DFT (PBE) run on LaNi2In4 (Pnma, no. 62) finished: magnetic moment = 0.0 μB/atom
DFT (PBE) run on Ga2AlP3 (I-4m2, no. 119), biaxial ε∥ = +0.75%, (001) plane finished: strain energy = 0.927 meV atom⁻¹, average in-plane stress (tensile positive) = 0.961 GPa
DFT-LDA run on ordered W0.5Mo0.5Se2 (P-6m2, no. 187), biaxial ε∥ = +2.4%, (0001) plane finished: hole effective mass mh* harmonically averaged over directions = 0.748 m_0, strain energy = 15.43 meV atom⁻¹, average in-plane stress (tensile positive) = 5.324 GPa
DFT (PBE) run on Fe2HfSi2 (Pbcm), -4.5% biaxial strain in the (100) plane, other dimensions held finished: magnetic moment = 0.2 μB/atom
DFT (PBEsol) run on HCrO2 (Cmcm, no. 63) finished: magnetic moment = 0.8 μB/atom
DFT (PBEsol) run on PtPdSi2 (Pmn21, no. 31), uniaxially strained by +2.4% along [100], zero transverse strain finished: electronic DOS in a window of about ±0.2 eV centered on the Fermi energy = 0.234 states/eV per atom, strain energy = 6.058 meV atom⁻¹, axial stress under uniaxial loading (tensile positive) = 5.339 GPa
DFT (PBE) run on Mn3Sn (I4/mmm, no. 139), biaxially strained by +3.6% in the (001) plane, cell otherwise fixed finished: electronic DOS in a window of about ±0.2 eV centered on the Fermi energy = 0.603 states/eV per atom, average band velocity magnitude at EF = 2.626 10⁵ m/s, spin polarization near EF = -68.73 %, largest on-site spin moment = 3.355 μB [expt.: unstrained Mn3Sn (hexagonal, AB-stacked breathing kagome, P63/mmc): ordered moment 3 μB (for Mn, neutron diffraction)]
PET-OMat-S (machine-learned potential) run on MnCoSeTe, sheet finished: formation energy = -0.2 eV atom⁻¹
PET-OMAD-S (machine-learned potential) run on ZrTi2O (Cmmm), +1.8% shear strain between [001] and [100] finished: strain energy = 0.669 meV atom⁻¹, shear stress = 0.793 GPa
PET-MAD-S 1.6 (machine-learned potential) run on ordered Ta0.5Nb0.5C (P4/mmm, no. 123) finished: shear modulus (VRH average) = 134.1 GPa, VRH Young's modulus = 337.9 GPa, elastic stiffness constant C11 = 401.9 GPa, elastic stiffness constant C12 = 231.9 GPa, elastic stiffness constant C13 = 67.75 GPa, elastic stiffness constant C33 = 574.8 GPa
HSE06 hybrid DFT run on Cs2PdI6 (I4/mmm, no. 139) finished: calculated VBM–CBM gap = 1.4 eV
LAK run on HfPd4Te5Se5 (P3m1, no. 156) (remark: doubtful: it includes the strain energy of another functional's geometry) finished: formation energy = -0.3 eV atom⁻¹
DFT (PBEsol) run on Mn2FeNi3 (Pmmm, no. 47), shear strain of +6.75% between the [010] and [100] directions (remark: doubtful) finished: electronic DOS in a window of about ±0.2 eV centered on the Fermi energy = 0.990 states/eV per atom
PET-OMat-S (machine-learned potential) run on AuCuSn2 (P-6m2, no. 187) finished: elastic stiffness constant C44 = 28.29 GPa
optB88-vdW+U run on ordered W0.75Mo0.25O2 (P-6m2, no. 187) (remark: doubtful: the gap is so narrow that the bands may be crossed or inverted) finished: calculated VBM–CBM gap = 0.0 eV
PET-OMat-S (machine-learned potential) run on Hf2TiVO8 (Pm, no. 6), biaxial ε∥ = +1.5%, (010) plane finished: volume per atom = 19 Å^3/atom